First-principles data

Pd4Ag2ZnHg (space group Pmma), 2 + 2 superlattice; SOGGA11; ΔHf: -0.23 eV atom⁻¹
AgAlO2 (space group P63/mmc); DFT (PBEsol); volume per atom: 11.0 Å³/atom; vs experimental value: volume = 11.09 Å³/atom (diffraction)
ordered Y3Hf0.5Ti0.5O (space group P4/mmm), superlattice with a 1 + 1 repeat; MACE-MPA-0 (machine-learned potential); shear modulus (VRH average): 37.70 GPa; Young's modulus (Voigt–Reuss–Hill average): 97.42 GPa; polycrystalline Poisson's ratio ν (Hill average): 0.292; longitudinal sound velocity vl (polycrystalline): 4.685 km/s; polycrystalline transverse sound velocity: 2.539 km/s; Debye temperature from elastic wave velocities: 298.9 K
Zr2Ti2Ag (space group Cmmm), superlattice with a 1 + 1 repeat; DFT (PBEsol); DOS within ~0.4 eV of EF: 1.104 states/eV per atom
BaEuCu2Se2F2 (space group P4mm), superlattice with a 1 + 1 repeat; DFT (PBEsol); net magnetization: 0.87 μ_B/atom
2H delafossite YCuO2; DFT (PBEsol); volume per atom: 15.0 Å³/atom
linzhiite (FeSi2); DFT (PBEsol); ΔHf: -0.51 eV atom⁻¹; vs experimental value: formation enthalpy = -77.8 kJ/mol (tetragonal)
CsRhS2 (space group R-3m); SOGGA; electron effective mass m*: 0.37 m_0
ordered Mg0.5Zn0.5O (space group P3m1), superlattice with a 3 + 3 repeat; DFT (r2SCAN); computed band-gap energy: 1.94 eV; vs experimental value: Mg0.5Zn0.5O (alloy): band gap = 4.5 eV (film, metastable solid solution)
ordered Hf2OsAl1.5In1.5 (space group P-6m2), superlattice with a 1 + 1 repeat; DFT (LDA); DOS within ~0.4 eV of EF: 0.671 states/eV per atom
ordered ZrNbAl0.5Ga0.5 (space group P4mm), superlattice with a 1 + 1 repeat; PBEsol+SOC; DOS within ~0.4 eV of EF: 0.865 states/eV per atom
Lu6InPbC2 (space group P4/mmm), superlattice with a 1 + 1 repeat; DFT (r2SCAN); volume per atom: 21.6 Å³/atom
La2Lu2Ge2O (space group I4/mmm); hybrid DFT (HSE06); DOS within ~0.4 eV of EF: 0.598 states/eV per atom
PbMgSnSe3 (space group P3m1); DFT (PBEsol); volume per atom: 25.2 Å³/atom
NaCuMnTe2 (space group P3m1); DFT (LDA); largest atomic spin magnetic moment: 4.044 μ_B
ZrSnO4 (space group P-4m2), superlattice with a 1 + 1 repeat; GW (G0W0 from r2SCAN); computed band-gap energy: 3.51 eV
Fe3CuBi2Sb2Te4 (space group P1), superlattice with a 2 + 2 repeat; HISS (remark: not the ground state); largest atomic spin magnetic moment: 2.904 μ_B
LaPt4 (space group I4/mmm); SevenNet-l3i5 (machine-learned potential); ΔHf: -0.64 eV atom⁻¹
K2Ga2O2TeS (space group Pmm2), superlattice with a 3 + 3 repeat; DFT (PBEsol) (remark: doubtful: the k-mesh, or the interpolation on it, may be too coarse); DOS within ~0.4 eV of EF: 0.173 states/eV per atom
Hf2AgN (space group P6_3/mmc); OFR2; DOS within ~0.4 eV of EF: 0.479 states/eV per atom
AlGaSe3 (space group Pmm2), 1 + 1 superlattice; DFT (r2SCAN); electron effective mass m*: 0.22 m_0
CoAlGe (space group P4/nmm); DFT (PBEsol); volume per atom: 13.8 Å³/atom
MnPd4Cu3 (space group P4/mmm); PBEsol+SOC; net magnetization: 0.57 μ_B/atom
CuAgAs2S2 (space group Pmc2_1), superlattice with a 1 + 1 repeat; SG4; ΔHf: -0.06 eV atom⁻¹
eta carbide (Fe2C); hybrid DFT (HSE06); DOS within ~0.4 eV of EF: 0.383 states/eV per atom; spin polarization near the Fermi level: 1.29 %; largest atomic spin magnetic moment: 2.449 μ_B
AuIn2 (space group P6_3/mmc); SOGGA; DOS within ~0.4 eV of EF: 0.372 states/eV per atom
CaCdSi2O6 (space group P4/mmm), superlattice with a 1 + 1 repeat; RPA@r2SCAN; ΔHf: -2.60 eV atom⁻¹
ScAu (space group Pmma); SevenNet-l3i5 (machine-learned potential); volume per atom: 19.9 Å³/atom; vs experimental value: ScAu (Pm-3m): volume = 19.14 Å³/atom (diffraction)
La2NiPtCu4 (space group Pm), superlattice with a 1 + 1 repeat; DFT (r2SCAN); D_calc: 8.690 g cm⁻³; mean nearest-neighbour distance: 2.556 Å; a: 5.442 Å; b-axis length: 4.215 Å; unit-cell parameter c: 6.898 Å; conventional unit cell angle β: 108.4 degrees
AlGaSSe2 (space group Pmm2), superlattice with a 2 + 2 repeat; RS-DDH; R at 589 nm: 14.91 %; index of refraction at 589 nm: 2.258; 589 nm extinction coefficient: 0.000; index of refraction at 193 nm: 2.932; 193 nm extinction coefficient: 1.449
NaPoS2 (space group I41/amd); DFT (PBEsol); ΔHf: -0.55 eV atom⁻¹
ZrScAl (space group P3m1), 4 + 4 superlattice; revTPSS (remark: doubtful: it includes the strain energy of another functional's geometry); ΔHf: -0.35 eV atom⁻¹